DFT (r2SCAN) run on Sc₆Hf₂WC₈ (P3̄1m), He interstitial defect (Heᵢ) finished: difference in total cell magnetic moment (with minus without one interstitial He atom) = 0.00 μ_B
DFT (r2SCAN) run on RuOF2 (P6/mmm) finished: volume = 22.0 Å³ per atom
DFT (r2SCAN) run on ordered Ga₀.₅Al₀.₅F₃(112̄0) surface (R3̄) finished: surface energy γ = 0.98 J/m^2
DFT (r2SCAN) run on NaCoTiO4 (P21/m), (001) surface, no spin finished: surface energy γ = 1.10 J/m^2
DFT (r2SCAN) run on Ti₃Cu₁₆O (P3̄) finished: D_calc = 8.21 g/cc, energy relative to the most stable decomposition products = 63 meV atom⁻¹, E_coh per atom = 4.22 eV atom⁻¹, D(E_F) = 0.39 per eV per atom
DFT (r2SCAN) run on MoSn₁₅Ge₁₆Si₃₁As (P1) finished: volume = 24.0 Å³ per atom
hybrid DFT (HSE06) run on orthorhombic Ag₂SO₄ finished: computed bandgap = 3.10 eV [measured: band gap 3.86 eV (orthorhombic, powder, 300 K, UV-vis-NIR diffuse reflectance)]
RPBE run on RhPd₃ZnIn₃ (P4/nmm) finished: hydrogen adsorption energy calculated with the RPBE functional = -0.35 eV
DFT (r2SCAN) run on Th₄C₃N (R3̄m) finished: volume = 19.0 Å³ per atom
hybrid DFT (HSE06) run on CaSi₂B₂O₈ (Pnma) finished: computed bandgap = 7.68 eV
DFT (r2SCAN) run on Al₂₃VTe₁₂S₂₄(010) surface (P1) finished: NH₃ adsorption energy ΔE_ads in the molecular state from r2SCAN = -2.09 eV
r2SCAN+rVV10 run on Mg₄Zn₂As₂Te₃(118) surface (I4̄m2) finished: surface energy γ = 0.56 J/m^2
r2SCAN+rVV10 run on Cd₃I₅ (C2/m) finished: total magnetic moment per atom = 0.00 μ_B/atom
r2SCAN+U run on TlNi₁₅CrSi₇O₃₂ (R3m) finished: volume = 9.7 Å³ per atom
r2SCAN+rVV10 run on B1 SrTe(100) surface finished: surface energy γ = 0.43 J/m^2
hybrid DFT (HSE06) run on BiCu₂SbSe₂S₂ (Pmn2₁) finished: computed minimum direct band gap = 1.56 eV